[DFT (PBE)] 3R-MoS2 [R3m], +1% biaxial strain in the (0001) plane, other dimensions held: hole conductivity effective mass (directional harmonic mean) = 0.651 m_e; vs measured: unstrained MoS2 (2H, P63/mmc): hole mass = 0.8 m_e (in the basal plane, 20 K, ARPES)
[r2SCAN meta-GGA] BaPbZr₂O₆ [Pmm2], +3% biaxial strain parallel to (001), zero out-of-plane strain (remark: doubtful): hole conductivity effective mass (directional harmonic mean) = 1.726 m_e, ΔE vs. the undeformed cell = 26.00 meV per atom
[DFT (PBE)] Mg3SSeTe [P3m1]: hole conductivity effective mass (directional harmonic mean) = 0.471 m_e, shear modulus (VRH average) = 15.69 GPa, aggregate Young's modulus Y (VRH) = 41.97 GPa, C11 = 68.42 GPa, C12 = 31.32 GPa
[DFT (PBE)] Y₂GeSiO₇ [Cm], +1.5% biaxial strain parallel to (010), zero out-of-plane strain (remark: doubtful): hole conductivity effective mass (directional harmonic mean) = 2.622 m_e
[LAK] cubic strontium stannate [Pm3̄m] (remark: doubtful): hole conductivity effective mass (directional harmonic mean) = 1.065 m_e
[DFT (PBE)] ScTiTaO₆ [P4₂nm], at the lattice parameters of AlTiTaO₆: hole conductivity effective mass (directional harmonic mean) = 2.160 m_e
[vdW-DF2] Ba2BiTaO6 [R-3], -3% biaxial strain in the (0001) plane, other dimensions held: hole conductivity effective mass (directional harmonic mean) = 0.442 m_e, ΔE vs. the undeformed cell = 28.80 meV per atom, avg. in-plane stress (+ = tension) = -9.648 GPa
[r2SCAN meta-GGA] BaSrMn2O6 [P-6m2], +1.2% uniaxial strain along [1-100] (remark: not the ground state; doubtful): hole conductivity effective mass (directional harmonic mean) = 3.135 m_e
[r2SCAN meta-GGA] Cd4ZnSe5 [I-4m2], +1.6% uniaxial strain along [001]: hole conductivity effective mass (directional harmonic mean) = 0.238 m_e, ΔE vs. the undeformed cell = 0.676 meV per atom, uniaxial tensile stress (negative in compression) = 0.511 GPa
[DFT (PBEsol)] SnSi5Ge6 [C2], +3% uniaxial strain along [010], other dimensions held: hole conductivity effective mass (directional harmonic mean) = 0.094 m_e, uniaxial tensile stress (negative in compression) = 3.679 GPa
[TPSS] GeSi7C8 [Pm], on the lattice of SnSi7C8: hole conductivity effective mass (directional harmonic mean) = 0.630 m_e
[PBE+D3(BJ)] Zn3InGaO6 [R3m], +1.5% uniaxial strain along [0001]: hole conductivity effective mass (directional harmonic mean) = 0.876 m_e